Computed values

ordered Mg0.25Zn0.75Se (Pmn21, no. 31) | HSE06, with r²SCAN's spin-orbit correction | calculated absorber band gap in the cell: 2.61 eV
ordered Mg0.2Zn0.8Te (R3m, no. 160), light: 520, lifetime: 1, gap: HSE06, bands: semilocal | HSE06, with r²SCAN's spin-orbit correction | calculated absorber band gap in the cell: 2.17 eV
AsInMgTe (Pmn21, no. 31), light: sun, lifetime: 1, gap: HSE06, bands: semilocal | HSE06, with r²SCAN's spin-orbit correction | calculated absorber band gap in the cell: 1.45 eV
Mg5O16PdTl6 (P2/m, no. 10), light: lamp, lifetime: 1, gap: HSE06, bands: semilocal | HSE06, with r²SCAN's spin-orbit correction | calculated absorber band gap in the cell: 1.79 eV
Mg2Te3Zn (Cmc21, no. 36), light: 450, lifetime: 1, gap: HSE06, bands: semilocal | HSE06, with r²SCAN's spin-orbit correction | calculated absorber band gap in the cell: 2.70 eV
half-Heusler RhSbTi | HSE06, with r²SCAN's spin-orbit correction | calculated absorber band gap in the cell: 1.44 eV
stannous oxide (Pmn21, no. 31) | HSE06, with r²SCAN's spin-orbit correction | calculated absorber band gap in the cell: 2.00 eV [measured: SnO (P4/nmm): band gap = 0.7 eV]
In13P11S3 (P3) | HSE06, with r²SCAN's spin-orbit correction | calculated absorber band gap in the cell: 1.06 eV
ordered In0.5Ga0.5N (Pna21, no. 33), light: sun, lifetime: 1, gap: HSE06, bands: semilocal | HSE06, with r²SCAN's spin-orbit correction | calculated absorber band gap in the cell: 1.73 eV [measured: In0.5Ga0.5N (alloy, wurtzite, P63mc): band gap = 1.75 eV (film, 295 K, optical absorption)]
As3Ge2MgPZn (P1, no. 1), light: sun, lifetime: 1, gap: HSE06, bands: semilocal | HSE06, with r²SCAN's spin-orbit correction | calculated absorber band gap in the cell: 1.42 eV
ordered ZnSe0.5S0.5 (P-42c, no. 112) | HSE06, with r²SCAN's spin-orbit correction | calculated absorber band gap in the cell: 2.79 eV
In2MgP4Sn (I-42m, no. 121), light: sun, lifetime: 1, gap: HSE06, bands: semilocal | HSE06, with r²SCAN's spin-orbit correction | calculated absorber band gap in the cell: 1.79 eV